First-principles data

* orthorhombic ferric tellurite (Fe2(TeO3)3) (Pnma, #62): DFT-HSE06 calculated E_gap 3.2 eV
* trigonal Cs2CeYSe4 (P-3m1, #164): DFT-HSE06 calculated E_gap 2.7 eV
* Zr4MoNi (F-43m): DFT-r2SCAN calculated E_gap 0.0 eV
* trigonal K3CaMg2H9 (P-3m1, #164): DFT-HSE06 calculated E_gap 4.3 eV
* Ba2N2S (C2/c): DFT-HSE06 calculated E_gap 1.3 eV
* AgTe2Se (I4mm): r²SCAN+rVV10 calculated E_gap 0.0 eV
* monoclinic RbPbCuCl5 (C2/c, #15): r²SCAN+U+rVV10 calculated E_gap 0.7 eV
* orthorhombic dicalcium cuprate (Ca2CuO3) (Immm, #71): DFT-HSE06 calculated E_gap 3.3 eV [observed: band gap 1.7 eV (electron spectroscopy)]
* tetragonal Na2LiTaSe4 (P-42m, #111): r²SCAN+rVV10 calculated E_gap 2.9 eV
* monoclinic In2ThSnTe4 (P2/m, #10): r²SCAN+rVV10 calculated E_gap 0.5 eV
* Ba3Nb2S7 (I4/mmm): DFT-HSE06 calculated E_gap 0.0 eV
* monoclinic Ti3Pd4Sb4 (Pm, #6): DFT-HSE06 calculated E_gap 0.0 eV
* rhombohedral Pt3Te8 (R-3, #148): DFT-HSE06 calculated E_gap 0.0 eV
* V5WCr4 (P4/mmm): DFT-r2SCAN calculated E_gap 0.0 eV
* NdTaO4 (C2/c): DFT-HSE06 (remark: 4f levels left out) calculated E_gap 5.7 eV
* monoclinic KAgMnCl4 (P2_1/m, #11): r²SCAN+U+rVV10 calculated E_gap 3.5 eV
* rhombohedral KCmSe2 (R-3m, #166): DFT-HSE06 calculated E_gap 2.8 eV
* trigonal KCaNdCl6 (P-31c, #163): DFT-HSE06 (remark: 4f levels left out) calculated E_gap 6.4 eV
* triclinic C16H28N2O5 (P1, #1): DFT-HSE06 calculated E_gap 5.1 eV
* tetragonal CoRhAl2 (P4/mmm, #123): DFT-r2SCAN calculated E_gap 0.0 eV
* monoclinic K2BiPuSe4 (P2/m, #10): DFT-HSE06 calculated E_gap 1.9 eV
* monoclinic Ba4BiAsI2 (P2/m, #10): DFT-HSE06 calculated E_gap 1.3 eV
* cubic Sc3SbTe3 (I4_132, #214): DFT-HSE06 calculated E_gap 0.0 eV
* orthorhombic ZnSc4Se3 (Cmmm, #65): DFT-HSE06 calculated E_gap 0.0 eV